- monoclinic ordered Ga0.25Al0.75P0.75Sb0.25 (Cm): GFN1-xTB (tight binding) bulk modulus 71 GPa
- stannite copper cadmium tin sulfide: HSE06 volume 21.5 Å³ per atom
- thortveitite-type lutetium pyrosilicate: HSE06 calculated band gap 6.54 eV [measured: optical gap = 7.15 eV (10 K, exciton peak in synchrotron VUV luminescence excitation)]
- rhombohedral calcium cobalt fluoride (CaCoF6) (R-3m): r²SCAN+rVV10 net moment 0.62 μB per atom
- trigonal Ga6P2AsSb3 (P3m1): r²SCAN+SOC volume 24.9 Å³ per atom
- chalcopyrite zinc tin nitride (I-42d): r²SCAN volume 13.5 Å³ per atom
- hexagonal intermetallic TiAgZn (P-6m2): HSE06 (remark: without LO-TO splitting) top optical phonon 196 cm⁻¹
- tetragonal GaAl4N2As3 (I-4m2): r²SCAN volume 16.8 Å³ per atom